First-principles data

- Mo, -0.5% uniaxial strain along [110]: r2SCAN meta-GGA density of states within about 0.2 eV of the Fermi energy 0.567 states/eV per atom, Fermi-surface average of v$_{F}$ 8.406 10⁵ m/s, Drude plasma energy ħω_p averaged over directions 8.710 eV, direction-averaged ρλ 6.207 10⁻¹⁶ Ω m², elastic strain energy 0.402 meV/atom, longitudinal stress in uniaxial tension (+) or compression (−) -1.661 GPa [experimental value: Mo (Im-3m): product of resistivity and mean free path 6.2 10⁻¹⁶ Ω m² (film, 295 K, by Fuchs' model, Fuchs-Sondheimer fit of resistivity against thickness); unstrained Mo (Im-3m): plasma energy 7.5 eV]
- Ir4NiSi2 (R-3m), +1.5% biaxial strain in the (0001) plane: DFT (PBEsol) density of states within about 0.2 eV of the Fermi energy 0.608 states/eV per atom, elastic strain energy 9.342 meV/atom, mean in-plane normal stress in the tension-positive convention 7.226 GPa